DFT results

* Lu5AlTeO12 (C2), temperature: 300: Boltzmann equation in the hybrid HSE06 direction-averaged lattice thermal conductivity κ_lat at 300 K from the HSE06 phonon BTE 8.61 W/(m·K), lowest directional lattice thermal conductivity at 300 K from the Boltzmann transport equation with HSE06 7.82 W/(m·K), κ_L,max/κ_L,min at 300 K (HSE06, BTE) 1.24, mean relative phonon linewidth at 300 K (BTE, HSE06) 1.38 %, off-diagonal share of the lattice thermal conductivity at 300 K in an HSE06 BTE calculation 4.22 %
* PtSiS (R3), start: r²SCAN, carriers: electrons: G0W0@r2SCAN, with spin-orbit coupling where it matters, averaged at 300 K, over all directions mean G₀W₀ electron effective mass 0.67 m0
* Ti3RuRh2SiP2 (Amm2), spin-orbit: if heavy: r2SCAN with the coupling to phonons Sommerfeld constant from r2SCAN with any spin-orbit coupling correction included 17.68 mJ/(mol K²)
* ScTi4ZnB4N (Pmmm): r2SCAN with the coupling to phonons electronic heat capacity coefficient γ_el (r2SCAN functional) 10.46 mJ/(mol K²)
* LiHfPdIn (F-43m), temperature: 600, bands: hse06, carriers: holes, doping: 19: r2SCAN's bands fitted to HSE06's (with spin-orbit coupling) band gap used in the calculation (HSE06 with spin-orbit coupling) 0.74 eV
* Zr2N (P42/mnm), (301) surface: GGA-PBEsol workfunction 3.1 eV
* AgAuGaAlTe4 (I-4): r2SCAN meta-GGA calculated E_g^dir 0.18 eV
* CaZn2N2 (P-3m1), temperature: 300: Boltzmann equation in PET-MAD, on a structure that the potential relaxed and DFT didn't proportion of lattice thermal conductivity due to interband phonon tunnelling at 300 K (Boltzmann transport, machine-learned interatomic potential) 2.43 %, MLIP-BTE ratio of four-phonon to total scattering for heat-conducting modes at T = 300 K 6.3 %, Λ_50 at 300 K (phonon BTE, MLIP) 33.8 nm, lattice thermal conductivity κ_a at 300 K (Boltzmann transport, ML potential) 10.59 W/(m·K), BTE-calculated LTC along the b axis at 300 K using a machine-learning force field (MLFF) 10.59 W/(m·K), κ_L,c(300 K) from MLIP + phonon BTE 8.59 W/(m·K)
* A-site-ordered perovskite SrCu3Sn4O12: r2SCAN+U shear modulus G 99 GPa, Young's modulus of elasticity 254 GPa
* Sr2EuMgSi2O8 (P-3): r2SCAN meta-GGA shear modulus G 67 GPa, Young's modulus of elasticity 167 GPa
* Y2BiS (R-3m), spin-orbit: if heavy: the Boltzmann equation for a metal (on r2SCAN's electron-phonon coupling, with PBEsol's spin-orbit correction) phonon-limited electrical resistivity at 300 K 58.88 μΩ cm, lowest principal value of ρ_e-ph at 300 K from r2SCAN with any correction for spin-orbit interaction 52.75 μΩ cm, maximum-to-minimum directional resistivity ratio from r2SCAN with any spin-orbit coupling correction 1.45, r2SCAN electron mean free path at 300 K, including any spin-orbit correction 3.7 nm, r2SCAN Drude scattering time τ of electrons at 300 K, including any SOC correction 6.4 fs, electrical resistivity of a square nanowire 8 nm wide at 300 K (r2SCAN, with any SOC correction) 74.2 μΩ cm
* BaNiO3 (P63/mmc), temperature: 300: Boltzmann equation in PET-MAD, on a structure that the potential relaxed and DFT didn't proportion of lattice thermal conductivity due to interband phonon tunnelling at 300 K (Boltzmann transport, machine-learned interatomic potential) 0.80 %, MLIP-BTE ratio of four-phonon to total scattering for heat-conducting modes at T = 300 K 11.1 %, Λ_50 at 300 K (phonon BTE, MLIP) 26.2 nm, lattice thermal conductivity κ_a at 300 K (Boltzmann transport, ML potential) 3.19 W/(m·K), BTE-calculated LTC along the b axis at 300 K using a machine-learning force field (MLFF) 3.19 W/(m·K), κ_L,c(300 K) from MLIP + phonon BTE 43.35 W/(m·K)
* Ba16Mn8O25 (P2): r2SCAN+U crystal density 5.85 g/cm3, decomposition energy ΔE_d (compound minus competing phases) 33 meV atom⁻¹
* TiO2 (C2): r2SCAN meta-GGA E_form -3.3 eV atom⁻¹ [measured: TiO2 (rutile, P42/mnm): formation enthalpy = -945 kJ/mol (298.15 K)]
* WMoO6 (P-1), treated as non-magnetic: r2SCAN meta-GGA E_form -2.2 eV atom⁻¹
* CuPtO2 (Pmmm): r2SCAN+U maximum atomic magnetic moment μ_max 0.44 μB, saturation magnetization 0.16 T, magnitude of the spin polarization at the Fermi level 65 %
* Cs3VSe4 (Pnma): r2SCAN meta-GGA bulk modulus B 15 GPa
* Ag2HgSiO4 (Fmm2): r2SCAN meta-GGA net magnetic moment μ 0.0 μB/atom
* Na2Ca2N (P-3m1), spin-orbit: if heavy: phonons alone in r2SCAN, at 300 K phonon contribution to the electrical resistivity at 300 K at the r2SCAN level, with any spin-orbit coupling (SOC) correction included 6.45 μΩ cm, r2SCAN electron mean free path at 300 K, including any spin-orbit correction 32.6 nm
* LiAuGe2Cl6 (R-3): r2SCAN meta-GGA crystal density 3.34 g/cm3, cohesive energy E_c 3.12 eV atom⁻¹
* Hf4V3C3Cl7F (P3m1), wavelength: 555, thickness: 200: r2SCAN, for the best-conducting or the mean polarisation (remark: above a zero of ε1 at 1.34 eV that is too damped to count) lowest plasmon energy ħω_p (highest-conductivity or averaged polarization) 21.18 eV
* Ba3InN3 (P63/m): HSE06 hybrid DFT calculated E_g^dir 1.17 eV, bandgap calculated with spin–orbit coupling (SOC) 1.05 eV
* 2H-WSe2: r2SCAN+D4 aa component of the lattice thermal conductivity tensor at 300 K (BTE with r2SCAN force constants) 57.11 W/(m·K), BTE-calculated b-direction phonon thermal conductivity κ_ph at 300 K in r2SCAN 57.11 W/(m·K), lattice thermal conductivity along [001] at 300 K obtained by solving the BTE with r2SCAN force constants 2.24 W/(m·K), four-phonon scattering fraction for heat-carrying modes at 300 K from the Boltzmann transport equation with r2SCAN 2.3 %, thermal-conductivity-weighted median phonon mean free path at 300 K from r2SCAN BTE calculations 150.2 nm, κ_L (avg., isotopically pure, 300 K, r2SCAN-BTE) 41.69 W/(m·K) [measured: thermal conductivity = 40 W/(m K) (in the basal plane, 295 K, time-domain thermoreflectance), thermal conductivity = 2.45 W/(m K) (along c, 295 K, time-domain thermoreflectance)]
* ZrMo2O8 (P-31c): HSE06 hybrid DFT calculated E_g^dir 4.58 eV
* Na2SeO4 (Fddd): r2SCAN+rVV10 calculated band-gap energy 4.3 eV
* WRe3Ru2B9 (P63mc): r2SCAN meta-GGA E_form -0.4 eV atom⁻¹
* Be3TeO6 (R-3): HSE06 hybrid DFT calculated band-gap energy 3.8 eV
* GaIrTeO6 (P42nm): HSE06 hybrid DFT mean atomic volume 11 Å³ per atom
* K2Mg3Te4 (P1): r2SCAN, of the electrons alone, at long wavelengths birefringence magnitude 0.139, n 2.139
* Ni2Ir2Pt (I4/mmm): r2SCAN meta-GGA decomposition energy ΔE_d (compound minus competing phases) 36 meV atom⁻¹, density of states at the Fermi level 1.12 per eV per atom
* Ti2Ni2Sn (P42/mnm): r2SCAN, for the best-conducting or the mean polarisation (remark: above a zero of ε1 at 0.24 eV that is too damped to count) lowest plasmon energy ħω_p (highest-conductivity or averaged polarization) 16.38 eV
* AcZrNbO6 (C2/m): PBE0 net magnetic moment μ 0.0 μB/atom